Crystal & Space group & Case & Method & Remark & Formation energy [eV per atom] & measured \\
\hline
GdPd$_{2}$Al$_{3}$ & #191 & - & SevenNet-l3i5 (machine-learned potential) & - & -0.87 & - \\
CuIn$_{2}$SbSe$_{2}$ & #119 & - & r²SCAN & - & -0.40 & - \\
LiP$_{3}$O$_{8}$ & #12 & - & r²SCAN & - & -2.25 & - \\
MgTiO3 & P4mm & - & DFT-LDA & doubtful: it includes the strain energy of another functional's geometry & -3.04 & MgTiO3 (R-3): formation enthalpy -1570 kJ/mol (298 K, Kubaschewski's thermochemical tables) \\
Ti$_{6}$IrNi & #200 & - & GGA-PBEsol & - & -0.39 & - \\
Mg$_{2}$Co$_{10}$As$_{3}$P & #5 & - & GGA-PBEsol & - & -0.21 & - \\
Hf5Mn4Cu & P4/mmm & - & DFT-LDA & - & -0.15 & - \\
Cu2CdSnS4 & Ama2 & - & GGA-PBEsol & - & -0.36 & - \\
NiSi$_{2}$P$_{3}$ & #8 & - & DFT-LDA & - & -0.27 & - \\
Re$_{2}$Se$_{3}$Te & #187 & - & rev-vdW-DF2 & - & 0.01 & - \\
Y$_{4}$CuSeS$_{2}$ & #10 & - & TM & - & -1.57 & - \\
CsLiGeF$_{6}$ & #149 & - & PBEsol+D3 & - & -3.00 & - \\
Nb3MoCo2Cu2 & P4mm & - & SevenNet-l3i5 (machine-learned potential) & - & 0.04 & - \\
HfTi$_{2}$MoC$_{2}$N$_{2}$ & #5 & ordered, space group C2 & GGA-PBEsol & - & -1.14 & - \\
HfRhGa & #189 & - & GGA-PBEsol & - & -0.83 & - \\
WRhNiAg & #99 & - & PET-OMat-S (machine-learned potential) & - & 0.28 & - \\